DFT results

Pb2CuIn in P4/mmm by vdW-DF-C09 → density of states within about 0.2 eV of the Fermi level 0.404 states/eV per atom, mean Fermi velocity 9.775 10⁵ m/s
cubic MoCaO3 by GGA-PBEsol → density of states within about 0.2 eV of the Fermi level 0.363 states/eV per atom
CuZrTa in I4mm by r2SCAN meta-GGA → density of states within about 0.2 eV of the Fermi level 0.860 states/eV per atom
MoWSe6 in P4/mmm by GGA-PBEsol (remark: doubtful) → density of states within about 0.2 eV of the Fermi level 0.694 states/eV per atom
InGaAsSb in P3m1, -3.6% biaxial strain in the (0001) plane by r2SCAN meta-GGA → density of states within about 0.2 eV of the Fermi level 0.116 states/eV per atom
TaCrC2 in P4/mmm by revPBE → density of states within about 0.2 eV of the Fermi level 0.407 states/eV per atom, mean Fermi velocity 3.783 10⁵ m/s, spin polarisation near the Fermi level 41.78 %, largest spin moment on one atom 2.398 μB
InNaPCl in P-6m2 by GGA-PBE → density of states within about 0.2 eV of the Fermi level 1.232 states/eV per atom, mean Fermi velocity 1.921 10⁵ m/s
Ni4GeSi3 in Pm, (001) biaxial strain, ε = +1.5% by GGA-PBEsol → density of states within about 0.2 eV of the Fermi level 0.270 states/eV per atom
Pb2LaNaO6 in P4/mmm by GGA-PBEsol (remark: doubtful) → density of states within about 0.2 eV of the Fermi level 0.054 states/eV per atom
beta-Co by DFT-LDA → density of states within about 0.2 eV of the Fermi level 1.136 states/eV per atom, mean Fermi velocity 3.774 10⁵ m/s, spin polarisation near the Fermi level -73.47 %, largest spin moment on one atom 1.663 μB [experiment: Co (cubic close-packed (fcc), nanocrystalline, Fm-3m): ordered moment 1.8 μB (film, 21.6 nm, for Co, 300 K, SQUID magnetometry)]
Mg4AuBi2Sb3 in Pm, -1.2% uniaxial strain along [100] by GGA-PBE (remark: doubtful) → density of states within about 0.2 eV of the Fermi level 0.088 states/eV per atom
SnGe in F-43m, at 4 GPa by SCAN (remark: doubtful) → density of states within about 0.2 eV of the Fermi level 0.014 states/eV per atom